At the PBE+D3(BJ) level, LiScS2 [P3m1] (+1% biaxial strain in the (0001) plane) shows a calculated band gap of 0.86 eV.
At the PBE0@PBE level, Ge3Si7 [Cm, no. 8] ((100)-plane biaxial strain: +1%) shows a calculated band gap of 1.58 eV. In the lab, Si0.7Ge0.3 (alloy, amorphous) shows an optical gap of 1.55 eV (film, hydrogenated (a-Si1-xGex:H), glow discharge).
At the B3LYP level, Al3As2Sb [I-4m2, no. 119] (+2% (001) biaxial strain, out-of-plane dimension fixed) shows a calculated band gap of 2.22 eV.
At the rSCAN level, rock-salt strontium monoselenide shows a calculated band gap of 2.65 eV. Measurements on it find a band gap of 3.81 eV (single crystal, optical spectra).